formula & symmetry & case & experiment & theory & remark & result \\
\hline
orthorhombic Rb3Br2Cl & Cmcm & - & - & r²SCAN & - & volume 39.7 Å³/atom \\
monoclinic SnPtS3Se & Cm & - & - & LDA & - & mean electron mass 0.44 m_e \\
rhombohedral Mg2In2O5 & R3m & uniaxial strain ε = +1.5% along [0001] & - & PBEsol+D3(BJ) & - & volume 13.1 Å³/atom \\
AlB2-type MnB2 & P6/mmm & - & ordered moment 2.6 μB (powder, for Mn, neutron diffraction) & MN15-L & - & density of states within about 0.4 eV of the Fermi level 0.097 states/eV per atom; largest spin moment on one atom 3.556 μB \\
rhombohedral Ca4N2HI & R-3m & - & - & r²SCAN & - & computed smallest direct gap 2.643 eV \\
TaPt2SSe5 & P3m1 & -1.6% biaxial strain in the (0001) plane & - & rVV10 & without LO-TO splitting & top optical phonon 306 cm-1 \\
Hf4RhZn & P4/mmm & +3% biaxial strain in the (001) plane & - & HSE06 & without LO-TO splitting & top optical phonon 173 cm-1 \\
rhombohedral Na2ScO6Cl & R-3 & - & - & SOGGA & - & energy of formation -1.13 eV/atom \\
cinnabar-type HgSe & P3221 & - & HgSe (F-43m): Poisson's ratio 0.361 (isotropic average of measured elastic constants); HgSe (zinc blende, F-43m): Debye temperature 152 K (from elastic constants) & PBEsol & - & elastic constant C33 59.34 GPa; elastic constant C44 18.92 GPa; Poisson's ratio (Hill average) 0.294; longitudinal speed of sound in a polycrystal 2.365 km/s; transverse speed of sound in a polycrystal 1.276 km/s; elastic Debye temperature 144.3 K \\
monoclinic LaSe2 & C2/m & - & - & DD-RSH-CAM & - & computed smallest direct gap 2.536 eV \\
rhombohedral ZnPb3Te4 & R3m & - & - & HSE06 & - & energy of formation -0.35 eV/atom \\
tetragonal Hg3Zn4Te7 & I-4m2 & - & - & Stillinger-Weber (force field) & - & volume 30.6 Å³/atom \\